| crystal | space group | case | experiment | theory | result |
|---|---|---|---|---|---|
| CuKP | #194 | - | - | PBEsol+D3 | density of states within about 0.2 eV of the Fermi level 0.630 states/eV per atom |
| rock-salt LaS | Fm-3m | -0.8% biaxial strain in the (001) plane | - | PBEsol | density of states within about 0.2 eV of the Fermi level 0.548 states/eV per atom; mean Fermi velocity 7.161 10⁵ m/s; Drude plasma energy (mean over directions) 5.922 eV; Drude plasma energy (in the basal plane) 5.954 eV; Drude plasma energy (along c) 5.858 eV; resistivity times mean free path, ρλ (mean over directions) 10.82 10⁻¹⁶ Ω m² |
| AlInNSb | #160 | using the InGaNSb cell parameters | - | PBE+D3(BJ) | density of states within about 0.2 eV of the Fermi level 0.231 states/eV per atom |
| titanium diboride | #191 | using the VB2 cell parameters | - | PBEsol | density of states within about 0.2 eV of the Fermi level 0.092 states/eV per atom |
| blue gold (In2Au) | - | +0.8% isotropic strain within the (001) plane | - | PBEsol | density of states within about 0.2 eV of the Fermi level 0.345 states/eV per atom; mean Fermi velocity 11.49 10⁵ m/s; Drude plasma energy (mean over directions) 7.343 eV; Drude plasma energy (in the basal plane) 7.380 eV; Drude plasma energy (along c) 7.269 eV; resistivity times mean free path, ρλ (mean over directions) 11.22 10⁻¹⁶ Ω m² |
| hcp elemental lithium | - | uniaxial strain ∥ [0001]: +3% | unstrained Li (Im-3m): plasma energy = 6.4 eV (Drude fit to optical data), plasma energy = 6.4 eV (by fitting optical data) | PBEsol | density of states within about 0.2 eV of the Fermi level 0.488 states/eV per atom; mean Fermi velocity 7.819 10⁵ m/s; Drude plasma energy (mean over directions) 6.501 eV; Drude plasma energy (in the basal plane) 6.587 eV; Drude plasma energy (along c) 6.326 eV; resistivity times mean free path, ρλ (mean over directions) 9.773 10⁻¹⁶ Ω m² |
| TaWMo | P3m1 | - | - | optB88-vdW | density of states within about 0.2 eV of the Fermi level 0.484 states/eV per atom; mean Fermi velocity 7.218 10⁵ m/s |
| WCo2Ag | P4/mmm | on the lattice of TaCo2Ag | - | PBEsol | density of states within about 0.2 eV of the Fermi level 1.341 states/eV per atom; mean Fermi velocity 2.108 10⁵ m/s; largest spin moment on one atom 0.000 μB |
| Al | Fm-3m | at 3 GPa | - | rSCAN | density of states within about 0.2 eV of the Fermi level 0.347 states/eV per atom; mean Fermi velocity 15.31 10⁵ m/s |
| AgCuIrRu | #99 | - | - | r2SCAN | density of states within about 0.2 eV of the Fermi level 0.580 states/eV per atom; shear modulus (Hill average) 98.18 GPa; Young's modulus (Hill average) 253.1 GPa; elastic constant C11 390.4 GPa; elastic constant C12 103.3 GPa; elastic constant C13 151.2 GPa |
| fluorite-type lanthanum dihydride | #225 | - | - | WC | density of states within about 0.2 eV of the Fermi level 0.316 states/eV per atom; mean Fermi velocity 5.112 10⁵ m/s |
| CuRuNb2 | #139 | - | - | r2SCAN | density of states within about 0.2 eV of the Fermi level 0.720 states/eV per atom; mean Fermi velocity 4.621 10⁵ m/s; shear modulus (Hill average) 45.88 GPa; Young's modulus (Hill average) 128.3 GPa; elastic constant C11 224.5 GPa; elastic constant C12 214.0 GPa |
| fcc copper | - | pressure: 3 GPa | Cu (Fm-3m) at ambient pressure: Young's modulus = 120 GPa (hard drawn); Cu (cubic, Fm-3m) at ambient pressure: C12 = 122 GPa (298 K); Cu (fcc, Fm-3m) at ambient pressure: shear modulus = 46 GPa, C11 = 170 GPa | PBEsol | density of states within about 0.2 eV of the Fermi level 0.293 states/eV per atom; mean Fermi velocity 11.01 10⁵ m/s; shear modulus (Hill average) 62.50 GPa; Young's modulus (Hill average) 168.0 GPa; elastic constant C11 221.7 GPa; elastic constant C12 158.5 GPa |
| rock-salt mercury(II) sulfide | - | - | - | revPBE | density of states within about 0.2 eV of the Fermi level 0.434 states/eV per atom; mean Fermi velocity 5.549 10⁵ m/s |
| Al2RhLi | #225 | using the LiRhGa2 cell parameters | - | LDA (VWN) | density of states within about 0.2 eV of the Fermi level 0.367 states/eV per atom; mean Fermi velocity 8.127 10⁵ m/s |
| In3Ag2 | #164 | using the Pd2In3 cell parameters | - | PBEsol | density of states within about 0.2 eV of the Fermi level 0.363 states/eV per atom; Drude plasma energy (mean over directions) 7.532 eV; Drude plasma energy (in the basal plane) 7.593 eV; Drude plasma energy (along c) 7.409 eV; resistivity times mean free path, ρλ (mean over directions) 9.925 10⁻¹⁶ Ω m²; resistivity times mean free path, ρλ (in the basal plane) 9.969 10⁻¹⁶ Ω m² |